Computed values

| compound | space group | system | method | computed band gap [eV] | experiment |
|---|---|---|---|---|---|
| FeTh2N4 | I4/mmm | - | r2SCAN | 0.0 | - |
| LuAgTe2 | P-3m1 | - | DD-r²SCANH with spin-orbit coupling | 1.0 | - |
| tetragonal Ni9O10 | No. 83 | - | r²SCAN+U | 0.0 | - |
| triclinic EuSeO3 | No. 2 | - | HSE06 | 2.6 | - |
| tetragonal NaAlH4 | - | start: r²SCAN | GW (G0W0 from r²SCAN) | 7.5 | - |
| Sr4Bi3 | I-43d | - | PBE | 0.0 | - |
| monoclinic CaMnO2Cl | No. 12 | - | r²SCAN+U | 1.5 | - |
| cubic Lu2FeNi3Al2 | No. 224 | - | r2SCAN | 0.0 | - |
| Cs4Sn3I12 | R-3m | - | HSE06 | 0.0 | - |
| triclinic Cs4NiO2Br3 | No. 2 | - | r²SCAN+U | 2.0 | - |
| orthorhombic KCuThSe3 | No. 63 | - | r²SCAN+rVV10 | 1.9 | - |
| triclinic Sn2P2S6 | No. 1 | - | r²SCAN+rVV10 | 2.3 | - |
| orthorhombic V3C2 | No. 63 | - | r2SCAN | 0.0 | - |
| TlTaF6 | R-3 | - | HSE06 | 6.9 | - |
| orthorhombic NaBF4 | No. 19 | - | DD-r²SCANH | 15.4 | - |
| trigonal Cd3AsI3 | No. 156 | - | HSE06 | 0.4 | - |
| monoclinic ZnFe3O2(PO4)2 | No. 11 | - | r²SCAN+U | 1.4 | - |
| tetragonal CsLaF4 | No. 123 | - | r²SCANh | 7.7 | - |
| ilmenite-type TiSnO3 | R-3 | - | DD-r²SCANH with spin-orbit coupling | 2.3 | band gap = 1.82 eV (powder, diffuse reflectance) |
| tetragonal YSb2O4Cl | No. 123 | - | r2SCAN | 1.2 | - |
| monoclinic LiCuMnS2 | No. 11 | - | r2SCAN | 1.5 | - |
| Ca2PH | R-3m | - | r²SCAN+rVV10 | 1.5 | - |
| tetragonal PaPo2 | No. 129 | - | r²SCAN+rVV10 | 0.0 | - |
| monoclinic Cr2F5 | No. 15 | - | r²SCAN+U | 1.2 | - |
| AcICl3 | P21/m | - | HSE06 | 2.2 | - |
| hexagonal K3Ba3Bi2Sb | No. 189 | - | HSE06 | 0.9 | - |
| CaH(NH2) | Pnma | - | r2SCAN | 4.1 | - |
| orthorhombic RuGa2 | No. 70 | - | PBE | 0.1 | band gap = 0.36 eV (polycrystal, 95% dense, Arrhenius fit of resistivity above 500 K) |
| monoclinic CsBe3SeI5 | No. 4 | - | HSE06 | 4.4 | - |
| PbYCl5 | Pna21 | - | r²SCAN+rVV10 | 3.7 | - |
| triclinic Ba2CaPoO6 | No. 1 | - | r²SCANh | 3.2 | - |
| rhombohedral RbPt2Se3 | No. 166 | - | GW (G0W0 from r²SCAN) | 1.7 | - |